Calculated properties

When PbHfH6 (space group C2/m) is calculated with r2SCAN (remark: doubtful: it includes the strain energy of another functional's geometry), the enthalpy of formation is 0.09 eV/atom.
We ran LDA on HfZr₂Fe (space group P4/mmm) and found that its enthalpy of formation is -0.12 eV/atom.
When MgGeHf₂O₆ (space group R3) is calculated with LDA (remark: doubtful: it includes the strain energy of another functional's geometry), the enthalpy of formation is -3.05 eV/atom.
When Er₄NiCd (space group F4̄3m) is calculated with PBE, the enthalpy of formation is -0.32 eV/atom.
We ran PBEsol on MoFeCuMg (space group P4mm) and found that its enthalpy of formation is 0.31 eV/atom.
We ran r2SCAN+rVV10 on PbCl2-type barium chloride (remark: doubtful: it includes the strain energy of another functional's geometry) and found that its enthalpy of formation is -2.98 eV/atom. Measurements on BaCl2 (Pnma) find a formation enthalpy of -858.6 kJ/mol.
When InBNP (space group P6̄m2) is calculated with LDA, the enthalpy of formation is 0.29 eV/atom.
When a nanosheet of Bi₂InSbS₆ is calculated with r2SCAN+D3(BJ) (remark: doubtful: it includes the strain energy of another functional's geometry), the enthalpy of formation is -0.46 eV/atom.
We ran PBEsol on In₂Al₂NAs₃ (space group R3m) and found that its enthalpy of formation is -0.17 eV/atom.
We ran PBE+D4 on BiS3 (space group R3m) and found that its enthalpy of formation is 0.05 eV/atom.
When D023 zirconium trialuminide is calculated with LDA (remark: doubtful: it includes the strain energy of another functional's geometry), the enthalpy of formation is -0.52 eV/atom. As measured, ZrAl3 (I4/mmm) has a formation enthalpy of -206 kJ/mol (at 298 K, by solution calorimetry).
We ran rev-vdW-DF2 on ReSnS₂Te₂ (space group P6̄m2) and found that its enthalpy of formation is -0.06 eV/atom.